compound; symmetry; system; experiment; method; remark; result
MnVSe₅; P2₁/m; -; -; HSE06; -; "near-Fermi-level density of states (DOS, window half-width ≈ 0.4 eV) 0.146 states/eV per atom; degree of spin polarisation around EF 89.77 %; maximum site-projected spin moment 3.699 μ_B"
Mo3PtS4Te4; P2/m; -; -; rev-vdW-DF2; -; enthalpy of formation -0.3 eV per atom
InIrZrMg; F-43m; -; -; HSE06; -; electron band mass 0.92 mₑ
Hf₂ZrBaO₇; C2; in the unit cell of BaZrTi₂O₇; -; SCAN+rVV10; -; hole effective mass (harmonic mean over directions) 2.180 mₑ
Cd₂PbSeTe₂; P3m1; at p = 2 GPa; -; HSE06; doubtful; hole effective mass (harmonic mean over directions) 0.360 mₑ
PtLaPO; P4/nmm; -; -; TM; -; computed band-gap energy 0.0 eV
AlGa₆PSb₆; Imm2; -3% isotropic strain within the (001) plane; -; PET-OMat-S (machine-learned potential); -; cell volume per atom 28 Å³/atom
HfTaSnSe6; P3m1; -; -; rev-vdW-DF2; -; enthalpy of formation -0.8 eV per atom
SnSr₂I₆; R-3m; -; -; PET-OMAD-S+D3(BJ) (machine-learned potential); -; "elastic modulus C44 8.56 GPa; Poisson's ratio (Hill) 0.301"
Mn₂LaGe₂N; Cmmm; -; -; PBEsol; -; "near-Fermi-level density of states (DOS, window half-width ≈ 0.4 eV) 0.674 states/eV per atom; maximum site-projected spin moment 2.222 μ_B"
germanium(IV) selenide (GeSe₂); I-42d; at p = 2 GPa; -; PBEsol+D3(BJ)-ATM; doubtful: it relaxed to a cell whose proportions differ from the given one's by over 8%; cell volume per atom 23 Å³/atom
AgTiSi₂; P4/nmm; -; -; HSE06; -; near-Fermi-level density of states (DOS, window half-width ≈ 0.2 eV) 0.452 states/eV per atom
PdBaO₃; P6₃mc; -; -; AM05; doubtful; hole effective mass (harmonic mean over directions) 3.153 mₑ
NbS₂H; R3m; -; -; r²SCAN; doubtful: it includes the strain energy of another functional's geometry; enthalpy of formation -0.9 eV per atom
h-zirconium ruthenium phosphide; P-62m; -; band gap 0 eV (a metal, no gap); rSCAN; -; computed band-gap energy 0.0 eV
LaNiAs2; P4/nmm; +1% biaxial strain in the (001) plane; -; PBEsol+DMFT; -; "long-time d-shell moment in the paramagnet (maximum over sites) 0.097 μ_B; largest instantaneous d-shell magnetic moment 1.005 μ_B; mass enhancement factor 1.209"
Al₃B₂Sb₅; I-4m2; -3% isotropic strain within the (001) plane; -; HSE06; -; cell volume per atom 23 Å³/atom
GaAgSe₂O₈; C2/m; uniaxial [001] strain of +1.2%; -; HSE06; -; "computed minimum direct band gap 3.421 eV; E(ε) − E(0) 0.024 meV per atom; uniaxial normal stress (compression negative) 0.281 GPa"
Sn₂NiPd₃Sb₆; R-3; +1% isotropic strain within the (10-10) plane; -; r²SCAN; -; cell volume per atom 23 Å³/atom
FeBaS₂O₈; P-3m1; -; -; HSE06; -; computed band-gap energy 3.9 eV
Ag₃Ti₃Hf₃Hg₂Mg; Cmm2; uniaxial ε_[010] = +1%, ε⊥ = 0; -; r2SCAN+SOC; -; near-Fermi-level density of states (DOS, window half-width ≈ 0.4 eV) 0.564 states/eV per atom
ZrHfSiP; P-6m2; -; -; PBEsol; -; compression modulus 134 GPa
LaZnSb; P63/mmc; -; -; PET-MAD-S 1.6 (machine-learned potential); doubtful: it relaxed to a cell whose proportions differ from the given one's by over 8%; enthalpy of formation -0.9 eV per atom
AgLuKFrCl₆; F-43m; -; -; HSE06; -; "ρ_calc 4.124 g cm⁻³; ⟨dNN⟩ 2.843 angstrom; cell parameter a 10.69 angstrom; mean Lu-site bond distance (CN = 6) 2.588 angstrom"